{"formula": "Ta₂RuV₂N₅", "sg": "P3m1", "xc": "PBEsol+DMFT", "calculated band gap [eV]": 0.00}
{"formula": "Pb5C4Ge", "sg": "I-4m2", "case": "+1% biaxial strain in the (001) plane, other dimensions held", "xc": "r2SCAN", "N(E) within ~0.2 eV of EF [states/eV per atom]": 0.137, "elastic strain energy [meV per atom]": 2.178, "mean in-plane normal stress in the tension-positive convention [GPa]": 1.613}
{"formula": "ZrPtSSe₃", "sg": "P3m1", "xc": "optB88-vdW", "volume [A^3/atom]": 23.6}
{"formula": "LuC₈", "sg": "P6/mmm", "xc": "PBEsol", "remark": "without LO-TO splitting", "ω_max(Γ) [cm^-1]": 1487}
{"formula": "Zr₂InAs", "sg": "R3m", "xc": "HSEsol", "N(E) within ~0.2 eV of EF [states/eV per atom]": 0.434, "mean Fermi speed [10⁵ m/s]": 4.406}
{"formula": "TiAl2", "sg": "P63/mmc", "case": "on the lattice of ScAl2", "xc": "revTPSS", "remark": "doubtful: the average over energy may be far from the value at the Fermi level itself, and can even change the other way", "N(E) within ~0.4 eV of EF [states/eV per atom]": 0.567}
{"formula": "CaSc₂ZrO₆", "sg": "R3", "case": "[112̄0], [0001] shear strain component = +3.6%", "xc": "r2SCAN", "remark": "without LO-TO splitting", "ω_max(Γ) [cm^-1]": 662}
{"formula": "Zr₃Se₃S₂Te", "sg": "P1", "xc": "HSE06", "calculated minimum direct energy gap [eV]": 1.558}
{"formula": "AgIn2NiBi2", "sg": "F222", "xc": "PBEsol", "volume [A^3/atom]": 22.0}
{"formula": "LaAuZnGa₂", "sg": "I4̄m2", "xc": "OFR2", "calculated band gap [eV]": 0.00}
{"formula": "Ag₂CdSiSTe₃", "sg": "Cm", "xc": "r2SCAN", "remark": "without LO-TO splitting", "ω_max(Γ) [cm^-1]": 454}
{"formula": "EuMn₂P₂", "sg": "P3̄m1", "xc": "PBEsol", "ΔEf [eV per atom]": -0.82}
{"formula": "NaLi₂BiI₆", "sg": "R3", "case": "+3% biaxial (0001) strain at constant perpendicular cell length", "xc": "PBEsol", "remark": "without LO-TO splitting", "ω_max(Γ) [cm^-1]": 197}
{"formula": "Na₂Tl₃Br₅", "sg": "C2/m", "xc": "HSE06", "calculated band gap [eV]": 3.33}
{"formula": "AgAuCaGeTe₄", "sg": "I4̄", "xc": "HSE06", "remark": "doubtful: it includes the strain energy of another functional's geometry", "ΔEf [eV per atom]": -0.45}
{"formula": "ZrZnAl₂", "sg": "P4/mmm", "xc": "PBEsol", "N(E) within ~0.2 eV of EF [states/eV per atom]": 0.243, "mean Fermi speed [10⁵ m/s]": 8.346}
{"formula": "B2CS", "sg": "I-42d", "xc": "r2SCAN", "lowest optical-branch frequency at the BZ center (negative for an imaginary mode) [cm^-1]": 403.5, "mean κ_lat (T = 300 K) [W/m-K]": 134.4, "phonon thermal conductivity perpendicular to the c-axis at 300 K [W/m-K]": 127.0, "κL,c(300 K) [W/m-K]": 149.1, "average κL at 300 K (isotopically pure) [W/m-K]": 153.8}
{"formula": "NaAsS₂", "sg": "R3̄m", "xc": "vdW-DF-cx", "calculated band gap [eV]": 1.08, "experiment": "NaAsS2 (P21/c): band gap 2.23 eV"}
{"formula": "Cd2ZnSe3", "sg": "I-4m2", "case": "at 6 GPa", "xc": "HSE06", "calculated band gap [eV]": 1.94, "experiment": "Cd2ZnSe3 (alloy, P63mc) at ambient pressure: band gap 1.99 eV (295 K, photoluminescence)"}
{"formula": "Cd4MgTe5", "sg": "R-3m", "xc": "PET-OMAD-S (machine-learned potential)", "K0 [GPa]": 50}
{"formula": "KAu₃S₂", "sg": "P3̄m1", "xc": "SevenNet-0 (machine-learned potential)", "remark": "without LO-TO splitting", "ω_max(Γ) [cm^-1]": 338}
{"formula": "Ni2B", "sg": "I4/mcm", "case": "-1.2% uniaxial strain along [001]", "xc": "TPSS", "N(E) within ~0.2 eV of EF [states/eV per atom]": 0.617}
{"formula": "YNbSe₄", "sg": "C2/c", "case": "-1% isotropic strain within the (010) plane", "xc": "r2SCAN+SOC", "N(E) within ~0.4 eV of EF [states/eV per atom]": 0.080}
{"formula": "CuAgTe₄O₁₀", "sg": "P1̄", "xc": "HSE06+D3(BJ)", "volume [A^3/atom]": 14.2}
{"formula": "Bi₂Te₂O₇", "sg": "C2/m", "case": "+2% axial strain in the [100] direction", "xc": "optB88-vdW", "calculated minimum direct energy gap [eV]": 3.022}
{"formula": "Sc₃Ru₂Tl", "sg": "P4/mmm", "xc": "PBEsol+DMFT", "largest persistent d-electron local moment in the paramagnet [Bohr magnetons]": 0.071, "max. d-shell μ_inst [Bohr magnetons]": 1.446, "mass enhancement m*/m": 1.052}
{"formula": "ordered Si₀.₅Ge₀.₅", "sg": "P3m1", "xc": "r2SCAN", "volume [A^3/atom]": 21.4}
{"formula": "TiTa₂Pt", "sg": "Ama2", "xc": "r2SCAN", "N(E) within ~0.2 eV of EF [states/eV per atom]": 0.476}
{"formula": "B2 CoGa", "sg": "Pm-3m", "case": "-1% uniaxial strain along [001]", "xc": "PET-OMAD-S (machine-learned potential)", "lowest optical-branch frequency at the BZ center (negative for an imaginary mode) [cm^-1]": 236.5}
{"formula": "GaAl2N3", "sg": "Immm", "xc": "PBEsol+D3", "calculated minimum direct energy gap [eV]": 2.801, "experiment": "GaAl2N3 (alloy, P63mc): band gap 4.87 eV (film, optical transmittance and reflectance)"}
{"formula": "Sn₂PtWS₃Se₅", "sg": "Pm", "xc": "rVV10", "remark": "doubtful: the cell and its end members may not have kept one structure", "formation energy referenced to the Pm phases of Sn₂Pt₂S₃Se₅ and Sn₂W₂S₃Se₅ [meV per atom]": 37.38}
{"formula": "2H-SnS₂", "case": "uniaxial ε_[112̄0] = +1.6%, ε⊥ = 0", "xc": "PET-OMat-S+D3(BJ) (machine-learned potential)", "elastic strain energy [meV per atom]": 2.217, "uniaxial stress (+ tensile, − compressive) [GPa]": 1.877}